Calculated properties

* novgorodovaite (CaCH2O3Cl): MACE-MPA-0 (machine-learned potential) volume 13 Å³/atom [experiment: volume 11.88 Å³/atom (diffraction)]